Calculated properties

We ran r²SCAN+rVV10 and r²SCAN on BiIn3S4 (Cc) (remark: signs depend on the cell's orientation) and found that its piezoelectric matrix element e11 (stress-charge form) is -0.33 C/m2, its piezoelectric matrix element e12 (stress-charge form) is -0.05 C/m2, its piezoelectric matrix element e13 (stress-charge form) is -0.34 C/m2, its piezoelectric matrix element e15 (stress-charge form) is -0.09 C/m2, its piezoelectric matrix element e24 (stress-charge form) is 0.45 C/m2 and its piezoelectric matrix element e26 (stress-charge form) is -0.15 C/m2.
When holes in MgZnSnF6 (P312) is calculated with HSE06 + spin-orbit coupling, the Seebeck coefficient at 900 K and a carrier concentration of 1e+18 cm⁻³ is 737 uV/K, the Seebeck coefficient at 900 K and a carrier concentration of 1e+19 cm⁻³ is 539 uV/K, the Seebeck coefficient at 900 K and a carrier concentration of 1e+20 cm⁻³ is 343 uV/K and the Seebeck coefficient at 900 K and a carrier concentration of 1e+21 cm⁻³ is 165 uV/K.
When ZnBeS2 (I-42d) is calculated with r²SCAN, the refractive index n_⊥ for polarisation normal to c is 2.298 and the refractive index for light polarized along the c axis is 2.267.
We ran r²SCAN on AuGeAs (C2) (at 600 K) and found that its frequency at 50% cumulative lattice thermal conductivity is 41 cm-1 and its frequency at 90% cumulative lattice thermal conductivity is 82 cm-1.
When rhombohedral indium zinc sulfide (R3m) is calculated with r²SCAN+rVV10 and r²SCAN, the frequency ω of the strongest infrared-active mode is 234 cm-1, the intensity of the strongest IR band is 633 km/mol, the total intensity of the IR-active modes is 2319 km/mol and the maximum polar-mode LO frequency ω_LO is 384 cm-1.
We ran r²SCAN and r²SCAN+rVV10 on Na4SnSe4 (P-421c) and found that its static ε_r is 8.2.
We ran r²SCAN on In2Ga4O9 (P-3c1) and found that its Fröhlich coupling constant α for electrons is 1.11, its polaronic binding energy of a conduction electron is 82 meV, its polaronic electron mass is 0.28 m₀ and its average LO phonon energy is 73 meV.
We ran r²SCAN+U on BaFeF5 (P21/c) (at 300 K) and found that its frequency at 50% cumulative lattice thermal conductivity is 36 cm-1 and its frequency at 90% cumulative lattice thermal conductivity is 87 cm-1.
We ran r²SCAN+rVV10 on RbCeSe2 (R-3m) and found that its minimum cerium–selenium bond distance d_min is 3.00 angstrom and its minimum rubidium–selenium bond distance d_min is 3.45 angstrom.
We ran r²SCAN on LaAsP4 (P21/m) (at 300 K) and found that its third-order force as a percentage of the second-order force for classical thermal displacements is 17, its percentage of the inverse lifetime of heat-carrying phonons due to four-phonon collisions is 5 and its coherence contribution to lattice thermal conductivity in percent is 2.
We ran r²SCAN on Na14Cd2O9 (P-3) and found that its max. phonon frequency is 502 cm-1, its highest zone-centre LO frequency is 493 cm-1, its DOS-weighted average phonon frequency ω_av is 241 cm-1, its Θ_D from the first moment of the phonon DOS is 462 K, its largest phonon band gap is 20 cm-1 and its zero-point energy is 44.8 meV/atom.
We ran r²SCAN on BaCu3InS4 (Ama2) and found that its calculated direct band gap is 1.22 eV. Experimentally, BaCu3InS4 (Ama2) has a band gap of 2.02 eV (UV-vis diffuse reflectance).
When RuTeSe (P213) (at 300 K) is calculated with r²SCAN, the 50% thermal conductivity accumulation frequency at 100 nm grain size is 90 cm-1 and the 90% thermal conductivity accumulation frequency at 100 nm grain size is 179 cm-1.
When MgTiRh4Zn2 (P4/mmm) is calculated with r²SCAN, the phonon free energy F_ph(50 K) is 34 meV/atom, the phonon free energy F_ph(100 K) is 32 meV/atom, the phonon free energy F_ph(200 K) is 15 meV/atom, the phonon free energy F_ph(298 K) is -11 meV/atom, the phonon free energy F_ph(600 K) is -135 meV/atom and the phonon free energy F_ph(1000 K) is -359 meV/atom.
We ran r²SCAN+rVV10 and r²SCAN on MgZnTe2 (P-4m2) and found that its maximum longitudinal piezoelectric modulus e is 0.06 C/m2, its largest longitudinal piezoelectric charge coefficient is 1.3 pC/N, its largest piezoelectric shear constant d is 2.8 pC/N, its magnitude of d_h is 0.0 pC/N, its largest longitudinal open-circuit electric field per unit uniaxial stress is 17.1 mV m/N and its square of the maximum thickness-mode electromechanical coupling factor is 0.1 %.
When electrons in the conduction band of Bi3O4F (P2/c) is calculated with r²SCAN + spin-orbit coupling, the peak thermoelectric power factor per relaxation time at room temperature for a thermopower magnitude of 100 μV/K or more is 3.2 ×10¹⁰ W/(m K² s) and the peak thermoelectric power factor per relaxation time at 600 K for a thermopower magnitude of 100 μV/K or more is 15 ×10¹⁰ W/(m K² s).
When BaMgSe2 (Pnma) is calculated with r²SCAN+rVV10, the Se rms displacement from equilibrium along a, ⟨u_a²⟩^(1/2), at 298 K is 0.103 angstrom, the root-mean-square displacement of selenium atoms along b at 298 K is 0.100 angstrom and the 298 K rms displacement ⟨u_c²⟩^(1/2) of selenium atoms is 0.103 angstrom.
We ran r²SCAN+rVV10 on Ba2WS5 (I4mm) and found that its root-mean-square displacement of Ba along one axis at 298 K is 0.120 angstrom, its root-mean-square displacement of W along one axis at 298 K is 0.100 angstrom and its root-mean-square displacement of S along one axis at 298 K is 0.117 angstrom.
When Mg2Al4Si5O18 (Cccm) is calculated with r²SCAN, the root-mean-square displacement of Mg along one axis at 0 K is 0.051 angstrom, the root-mean-square displacement of Al along one axis at 0 K is 0.044 angstrom, the root-mean-square displacement of Si along one axis at 0 K is 0.040 angstrom and the root-mean-square displacement of O along one axis at 0 K is 0.058 angstrom.
When SrNi2Al9 (P6/mmm) is calculated with r²SCAN, the Drude plasma frequency is 4.2 eV, the rms Fermi velocity is 0.64 ×10⁶ m/s, the ħω_ln is 19 meV, the root-mean-square phonon energy ħω_2 weighted by electron–phonon coupling is 25 meV, the electron-phonon coupling constant λ times mean square phonon energy is 210 meV² and the median phonon energy weighted by α²F(ω)/ω is 22 meV.
When CaZnGe (P-6m2) is calculated with r²SCAN, the electron-phonon coupling strength is 0.50, the share of the total EPC constant due to the three lowest-frequency phonon branches is 39 %, the superconducting T_c is 0.96 K, the superconducting critical temperature T_c (anisotropic calculation) is 1.1 K, the superconducting transition temperature from the McMillan formula is 1.1 K and the superconducting transition temperature from the Allen–Dynes formula is 1.1 K.
When holes in RbYS2 (R-3m) is calculated with r²SCAN + spin-orbit coupling, the (S²σ/τ)_max at room temperature is 9.1 ×10¹⁰ W/(m K² s), the (S²σ/τ)_max at T = 600 K is 22 ×10¹⁰ W/(m K² s) and the (S²σ/τ)_max at T = 900 K is 43 ×10¹⁰ W/(m K² s).
When Ca3Hf2ZrN6 (C2/m) is calculated with r²SCAN, the max. phonon frequency is 644 cm-1, the DOS-weighted average phonon frequency ω_av is 334 cm-1, the Θ_D from the first moment of the phonon DOS is 641 K, the largest phonon band gap is 0 cm-1, the zero-point energy is 62.1 meV/atom and the specific heat capacity at constant volume c_V (T = 298 K) is 0.363 kJ/(kg K).
When alpha-Ni2P2O7 (P21/c) is calculated with r²SCAN+U, the specific heat capacity at constant volume c_V (T = 298 K) is 0.611 kJ/(kg K).
We ran r²SCAN on PdP2O6 (Pmna) (at 600 K) and found that its median free path of the heat carriers is 19 nm, its median group velocity of heat-carrying phonons is 2.8 km/s and its median phonon lifetime (heat-carrying modes) is 6.7 ps.
When MgZn7O8 (P3m1) is calculated with r²SCAN, the maximum squared thickness-shear coupling factor is 15.6 %, the max. e31,f (clamped film) is 1.32 C/m2 and the maximum energy harvesting figure of merit is 19.7 GPa.
When Y(CH3ON)2(HCO2)3 (C2) is calculated with r²SCAN, the specific heat capacity at constant volume c_V (T = 298 K) is 0.957 kJ/(kg K).
When the P 2p3/2 core level of MgGeP2 (I-42d) is calculated with HSE06, the BE relative to the VBM is 127.65 eV.
When electrons in Ca2ZrSnO6 (R3) is calculated with r²SCAN + spin-orbit coupling, the Seebeck coefficient at room temperature and a carrier concentration of 1e+18 cm⁻³ is -556 uV/K, the Seebeck coefficient at room temperature and a carrier concentration of 1e+19 cm⁻³ is -359 uV/K, the Seebeck coefficient at room temperature and a carrier concentration of 1e+20 cm⁻³ is -174 uV/K and the Seebeck coefficient at room temperature and a carrier concentration of 1e+21 cm⁻³ is -55 uV/K.
When BaZnB2O5 (C2) (at 300 K) is calculated with r²SCAN, the median velocity of phonons carrying heat along the best-conducting direction is 2.5 km/s and the median heat-carrier lifetime in the most thermally conductive direction is 7.1 ps.
We ran r²SCAN on Pr2Mn3Sb4S12 (P-1) (remark: has imaginary modes) and found that its largest imaginary phonon frequency is -30 cm-1, its max. phonon frequency is 338 cm-1 and its highest zone-centre LO frequency is 337 cm-1.
When GdBi4O8 (Cm) is calculated with r²SCAN, the minimum bismuth–oxygen bond distance d_min is 2.19 angstrom and the minimum gadolinium–oxygen bond distance d_min is 2.32 angstrom.